Simulation summary

hexagonal CdTe, -2% (11-20) biaxial strain | PBEsol | calculated minimum direct band gap 0.708 eV; vs experiment: CdTe (wurtzite, P63mc): band gap 1.53 eV (nanostructure, micro-photoluminescence)